First-principles data

We ran optB86b-vdW on ZrWN2 (space group P-3m1) and found that its calculated E_gap is 0.00 eV.
When Zr3Si5C8 (space group P3m1) (-1% uniaxial strain along [0001]) is calculated with HSE, the calculated E_gap is 1.55 eV.
When w-BN (space group P63mc) (+0.8% biaxial strain in the (11-20) plane) is calculated with HSE06@PBE, the calculated E_gap is 6.56 eV. Measurements on unstrained BN (phase not stated) find a band gap of 6.0 eV (indirect).
We ran GGA-PBEsol on LiCrS2 (space group C2/m) ((001) plane strained biaxially by +0.8%) and found that its calculated E_gap is 0.83 eV.
When TiO2 (titanium dioxide) (space group P4_2/nmc) (fixed HfO2 cell) is calculated with HSEsol, the calculated E_gap is 3.12 eV. Experiment gives unstrained TiO2 (phase not stated) a band gap of 3.03 eV (300 K).
We ran HSE on GaBN2 (space group P-6m2) and found that its calculated E_gap is 3.41 eV.
When BiAlS3 (space group R3c) (at p = 1 GPa) is calculated with HSE, the calculated E_gap is 1.99 eV.
We ran GGA-PBEsol on ZrO2 (zirconia) (space group P4_2/nmc) (uniaxial [110] strain of -0.5%) and found that its calculated E_gap is 3.99 eV. In the lab, unstrained ZrO2 (tetragonal, P42/nmc) shows a band gap of 5.8 eV.
When ordered In0.25Ga0.75Se0.75S0.25 (space group P3m1) is calculated with GW (G0W0@PBEsol), the calculated E_gap is 1.46 eV.
When AuPd4In3 (space group P-6m2) (at 5 GPa) is calculated with GGA-PBE, the calculated E_gap is 0.00 eV.
We ran GW (G0W0@PBE) on 3C-silicon carbide ((111) plane strained biaxially by -1.5%) and found that its calculated E_gap is 2.14 eV. In the lab, unstrained SiC (F-43m) shows a band gap of 2.3 eV.
When MgHgSe2 (space group P3m1) (-0.75% uniaxial strain along [1-100]) is calculated with vdW-DF-cx, the calculated E_gap is 0.43 eV.
When Mn3AgN (space group P-4m2) is calculated with GGA-PBEsol, the calculated E_gap is 0.00 eV.
When GaN (gallium nitride) (space group P6_3/mmc) is calculated with rev-vdW-DF2, the calculated E_gap is 1.32 eV. Measurements on GaN (wurtzite, P63mc) find a band gap of 3.4 eV (optical).
We ran rev-vdW-DF2 on MgSnO2 (space group P4mm) (at p = 2 GPa) and found that its calculated E_gap is 1.28 eV.
We ran GGA-PBE on ordered Ba0.5Sr0.5MoO3 (space group P4/mmm) (ε_biax = -3.6% in the (001) plane, all other strains zero) and found that its calculated E_gap is 0.00 eV.
When CdHgZnS3 (space group Cm) is calculated with GGA-PBE, the calculated E_gap is 0.64 eV.
We ran PBE+D3(BJ) on Ga5Al3Se6S2 (space group P3m1) (+1% biaxial strain in the (0001) plane) and found that its calculated E_gap is 0.83 eV.
When BiSbSe2Te (space group R3m) (+2.4% biaxial strain in the (0001) plane) is calculated with PBE+D3, the calculated E_gap is 0.28 eV. Measurements on unstrained BiSbSe2Te (alloy, R-3m) find a band gap of 0.16 eV (300 K, onset of infrared transmittance).
We ran GGA-PBE on ordered CdSe0.25Te0.75 (space group P3m1) ((0001) plane strained biaxially by -2%) and found that its calculated E_gap is 0.27 eV.
When ordered Ga0.75Al0.25As0.75Sb0.25 (space group Pmm2) is calculated with HSEsol, the calculated E_gap is 1.09 eV.
When Cu2InGaO4 (space group P-3m1) is calculated with GW (G0W0@PBEsol), the calculated E_gap is 1.41 eV.
We ran HSE03 on BaSrTi2O6 (space group Fm-3m) (+1.12% shear strain between [001] and [110]) and found that its calculated E_gap is 2.87 eV. Measurements on Ba0.5Sr0.5TiO3 (alloy, Pm-3m) find an optical gap of 3.05 eV (film, spin-coated at 5500 rpm on Si, annealed at 850 C, Tauc plot from reflectance).
When tetragonal germanium dioxide is calculated with HSE, the calculated E_gap is 3.54 eV. When it is measured, the band gap is 4.68 eV (rutile).